Simulation summary

* rhombohedral Mg<sub>2</sub>GeSiO<sub>6</sub> (R3), R3 order with 75% unlike pairs: DFT (PBE) cell length a 4.977 Å, lattice parameter c 13.20 Å, calculated density 4.315 g/cm3, average distance from each atom to its closest neighbor 1.869 Å
* monoclinic Ru<sub>4</sub>Cu<sub>3</sub>Al<sub>3</sub> intermetallic (C2/m), +3% biaxial strain in the (001) plane: DFT (r2SCAN) cell length a 15.36 Å, unit-cell parameter b 3.063 Å, lattice parameter c 5.743 Å, calculated density 8.491 g/cm3, average distance from each atom to its closest neighbor 2.528 Å, shortest Al–neighbor distance in the first coordination shell 2.531 Å
* orthorhombic gold indium antimonide (Au<sub>4</sub>In<sub>7</sub>Sb) (Amm2), at 1 GPa: DFT (PBEsol) cell length a 4.622 Å, unit-cell parameter b 9.263 Å, lattice parameter c 13.02 Å, calculated density 10.21 g/cm3, average distance from each atom to its closest neighbor 2.810 Å, shortest Sb–neighbor distance in the first coordination shell 2.836 Å
* tetragonal SnCd<sub>4</sub>S<sub>3</sub>Te<sub>2</sub> (I4mm), at 1.5 GPa: DFT (r2SCAN) cell length a 4.124 Å, lattice parameter c 28.25 Å, calculated density 6.358 g/cm3, average distance from each atom to its closest neighbor 2.663 Å, shortest Te–neighbor distance in the first coordination shell 2.925 Å, maximum distance from Te to its first-shell neighbors 2.940 Å
* orthorhombic SiGe (Pmma): DFT (PBE) cell length a 3.965 Å, unit-cell parameter b 3.974 Å, lattice parameter c 5.606 Å, calculated density 3.786 g/cm3, average distance from each atom to its closest neighbor 2.410 Å, shortest Ge–neighbor distance in the first coordination shell 2.431 Å
* polar orthorhombic HfO<sub>2</sub> (Pca2<sub>1</sub>), -2% biaxial strain in the (001) plane: DFT (PBE) cell length a 5.162 Å, unit-cell parameter b 4.947 Å, lattice parameter c 5.143 Å, calculated density 10.65 g/cm3, average distance from each atom to its closest neighbor 2.052 Å, shortest Hf–neighbor distance in the first coordination shell 2.021 Å; vs lab value: unstrained HfO2 (phase not stated): density 10.2 g/cm³
* tetragonal AgErOS (I-4m2): DFT (PBE) cell length a 5.178 Å, lattice parameter c 10.75 Å, calculated density 7.446 g/cm3, average distance from each atom to its closest neighbor 2.478 Å
* rhombohedral hafnium tungsten titanium carbide (HfWTi<sub>3</sub>C<sub>5</sub>) (R3m), -0.5% biaxial strain in the (0001) plane: DFT (PBE) cell length a 3.099 Å, lattice parameter c 38.31 Å, calculated density 8.851 g/cm3, average distance from each atom to its closest neighbor 2.185 Å, shortest C–neighbor distance in the first coordination shell 2.172 Å, maximum distance from C to its first-shell neighbors 2.286 Å
* monoclinic yttrium scandium indium nitride (Y<sub>2</sub>Sc<sub>3</sub>InN<sub>6</sub>) (Cm), -1.2% biaxial strain in the (001) plane: DFT (PBE) cell length a 14.28 Å, unit-cell parameter b 3.276 Å, lattice parameter c 6.666 Å, calculated density 5.594 g/cm3, average distance from each atom to its closest neighbor 2.273 Å, shortest Sc–neighbor distance in the first coordination shell 2.243 Å
* delafossite CuLaO<sub>2</sub> (R-3m), -0.75% biaxial strain in the (0001) plane: DFT (PBE) cell length a 3.837 Å, lattice parameter c 17.13 Å, calculated density 5.348 g/cm3, average distance from each atom to its closest neighbor 1.973 Å, shortest O–neighbor distance in the first coordination shell 1.815 Å, maximum distance from O to its first-shell neighbors 1.815 Å; vs lab value: unstrained CuLaO2 (delafossite, R-3m): a = 3.833, c = 17.092 Å
* trigonal SnGe<sub>5</sub>C<sub>2</sub> (P3m1): rev-vdW-DF2 cell length a 3.504 Å, lattice parameter c 27.66 Å, calculated density 5.713 g/cm3, average distance from each atom to its closest neighbor 2.195 Å
* CsAu4Se3 (P4/mmm): DFT (LDA) cell length a 4.176 Å, lattice parameter c 10.63 Å, calculated density 10.37 g/cm3, average distance from each atom to its closest neighbor 2.737 Å
* trigonal europium cadmium antimonide (EuCd<sub>2</sub>Sb<sub>2</sub>) (P-3m1), at 6 GPa: DFT (PBE) cell length a 4.630 Å, lattice parameter c 7.252 Å, calculated density 7.650 g/cm3, average distance from each atom to its closest neighbor 2.899 Å; vs lab value: EuCd2Sb2 (trigonal, P-3m1) at ambient pressure: a = 4.693, c = 7.707 Å (single crystal, single-crystal X-ray diffraction)
* hafnium zirconium selenide (HfZrSe<sub>4</sub>), atomically thin sheet, -2.4% uniaxial strain in its plane, at right angles to a shortest lattice vector: DFT (PBEsol) cell length a 3.749 Å, unit-cell parameter b 6.288 Å, average distance from each atom to its closest neighbor 2.647 Å, thickness between the outermost atoms 3.187 Å, shortest Hf–neighbor distance in the first coordination shell 2.638 Å, maximum distance from Hf to its first-shell neighbors 2.660 Å
* trigonal potassium tungsten oxide (K<sub>2</sub>W<sub>3</sub>O<sub>9</sub>) (P-3m1), -1.5% uniaxial strain along [11-20]: DFT (PBEsol) cell length a 5.486 Å, lattice parameter c 6.769 Å, calculated density 7.351 g/cm3, average distance from each atom to its closest neighbor 2.043 Å, shortest O–neighbor distance in the first coordination shell 1.923 Å, maximum distance from O to its first-shell neighbors 1.960 Å
* CsCoHfF7 (#63): PBE+U cell length a 6.542 Å, unit-cell parameter b 11.28 Å, lattice parameter c 8.394 Å